Computed values

[r²SCAN+rVV10] CsRb₂CrF₆ (Fm3̄m, No. 225): volume = 19.7 Å³/atom
[r²SCAN+D3(BJ)] V₃Te₂ (Fmmm, No. 69): volume = 18.9 Å³/atom
[PBEsol] CoSn₄ (Ccce, No. 68): volume = 21.6 Å³/atom
[SevenNet-l3i5 (machine-learned potential)] AlAsO₄ (P2₁, No. 4): volume = 17.4 Å³/atom; vs lab value: AlAsO4 (P3121): volume = 13.68 Å³/atom (diffraction)
[PBEsol] MnCoPtAl (F4̄3m, No. 216): volume = 12.9 Å³/atom
[PBEsol] Ga₂Al₃PAs₄ (R3m, No. 160): volume = 22.3 Å³/atom
[PET-OMat-S (machine-learned potential)] MgBe₂Hg₉S₆Te₆ (Cm, No. 8): volume = 29.1 Å³/atom
[PET-OMAD-S (machine-learned potential)] BaAg₅Ga₂ (Immm, No. 71): volume = 20.5 Å³/atom
[r²SCAN] YRh₂Sn (P6₃/mmc, No. 194): volume = 19.3 Å³/atom
[PBEsol] Zr₂AuHg (Fmmm, No. 69): volume = 19.7 Å³/atom
[MACE-MPA-0 (machine-learned potential)] Ir₃Ni₃GeSi₅ (Pmm2, No. 25): volume = 12.9 Å³/atom
[r²SCAN] orthorhombic KCNS: volume = 20.9 Å³/atom; vs lab value: volume = 20.93 Å³/atom (diffraction)
[LDA] Mo₃VTeSSe₆ (Pm, No. 6): volume = 19.8 Å³/atom
[AM05] Cs₂Bi₂O₅ (P1, No. 1) (remark: doubtful: a reported test of magnetic order or of stability may not show what is said of it): volume = 24.3 Å³/atom
[r²SCAN] HfZrNb₂Sn₂ (Fmm2, No. 42): volume = 21.1 Å³/atom
[LDA] LaYGa₂O₆ (R32, No. 155): volume = 11.1 Å³/atom
[r²SCAN] Mg3Cd2HgTe6 (Cm): volume = 34.6 Å³/atom
[r²SCAN+D3(BJ)] Pt₂AuCu (R3̄m, No. 166): volume = 14.8 Å³/atom
[PET-OMat-S (machine-learned potential)] Ta₅Pd (P1̄, No. 2): volume = 17.8 Å³/atom
[PET-OMat-S (machine-learned potential)] EuHfS3 (Pnma): volume = 22.7 Å³/atom
[Stillinger-Weber (force field)] Cd₂ZnSeTe₂ (Cmc2₁, No. 36): volume = 29.8 Å³/atom
[PET-OMat-S (machine-learned potential)] Mg₂MnNi₃ (P6₃/mmc, No. 194): volume = 13.6 Å³/atom
[r²SCAN] Ge₃C (Imm2, No. 44): volume = 17.2 Å³/atom
[HSE06] Ti₂Ni (Fmmm, No. 69) (remark: doubtful: a missing or small moment may come from starting with too little spin, or none): volume = 14.4 Å³/atom; vs lab value: Ti2Ni (Fd-3m): volume = 15.11 Å³/atom (diffraction)